Simulation summary

Q: What does HISS give for Cd₂TiSe₂S₂ in Fmm2?
A: The computed energy gap is 2.55 eV.

Experiment gives unstrained WP2 (Cmc21) a band gap of 0 eV (a metal, no gap).
Q: What does HSE06 hybrid DFT give for β-WP₂ (+2% (001) biaxial strain, out-of-plane dimension fixed)?
A: The computed energy gap is 0.00 eV.

Task: estimate the HSE06 hybrid DFT result for Hg2SiS4 in I-4.
Answer: computed energy gap 2.19 eV

Task: estimate the rVV10 result for Li₃TaSe₂Te₂ in Cmm2 ([010] axis strained uniaxially by +1.5%).
Answer: computed energy gap 1.98 eV

Task: estimate the DD-r2SCANH result for LuIn₃GaN₅ in R3m.
Answer: computed energy gap 1.38 eV

Task: estimate the DFT (PBEsol) result for Y₂AsN in P4/mmm (at 10 gigapascals).
Answer: computed energy gap 0.00 eV

Q: What does HISS+SOC give for Pb3Hg2Se3Te2 in Cm (on the lattice of Cd3Hg2Se3Te2)?
A: The computed energy gap is 0.93 eV.

Experimentally, WSe2 (P63/mmc) has a band gap of 1.2 eV (indirect).
Q: What does rev-vdW-DF2 give for 2H-WSe₂ in P6₃/mmc?
A: The computed energy gap is 0.96 eV.

Task: estimate the rev-vdW-DF2 result for Mg₂Cd₃S₅ in R3̄m (in the Mg₂Pb₃S₅ lattice).
Answer: computed energy gap 0.53 eV

Q: What does SCAN+rVV10 give for IBr₃ in P1̄ (at 2 gigapascals)?
A: The computed energy gap is 1.01 eV.

Q: What does DFT-LDA give for Mg2In2O5 in R3m (+3% uniaxial strain along [0001])?
A: The computed energy gap is 1.44 eV.

Q: What does evGW0@r2SCAN give for Rb₂Li₂HfSe₄ in C222?
A: The computed energy gap is 4.56 eV.

Q: What does DFT-LDA give for MgCN₂ in C2/m?
A: The computed energy gap is 3.53 eV.

Task: estimate the r2SCAN meta-GGA result for YNiIn₂ in Cmcm.
Answer: computed energy gap 0.00 eV

Task: estimate the mBEEF result for ZrCuGa₂ in P4/nmm.
Answer: computed energy gap 0.00 eV

Q: What does HSE06 hybrid DFT give for Lu₂AlSi₂ in Immm (in the Hf₂AlSi₂ lattice)?
A: The computed energy gap is 0.00 eV.

Q: What does HSE06+D3(BJ) give for Y₄Se₃SCl₄ in Fmm2?
A: The computed energy gap is 3.29 eV.

Task: estimate the PBEsol+D3(BJ) result for Hg₄SSeTe₂ in P4̄2m.
Answer: computed energy gap 0.00 eV

Q: What does evGW0@r2SCAN give for Na₂TlPS₄ in I4̄2m?
A: The computed energy gap is 4.31 eV.

In the lab, H2CdO2 (P-3m1) shows a band gap of 4.45 eV (nanostructure, 40 nm, optical absorption).
Q: What does revPBE0 give for gamma-H₂CdO₂ (biaxially strained by +2% in the (001) plane)?
A: The computed energy gap is 4.27 eV.

Measurements on NiAl (CsCl structure, Pm-3m) find a band gap of 0 eV (metallic, no gap).
Q: What does TPSS give for NiAl in Pmmn?
A: The computed energy gap is 0.00 eV.

Task: estimate the HSE06 hybrid DFT result for RbKNa₂Se₂ in P4mm.
Answer: computed energy gap 2.93 eV

Task: estimate the DFT-LDA result for Ti₂RhPtGa₂ in P6̄m2.
Answer: computed energy gap 0.00 eV

Task: estimate the HISS+SOC result for GaAlB₂P₄ in Amm2.
Answer: computed energy gap 1.71 eV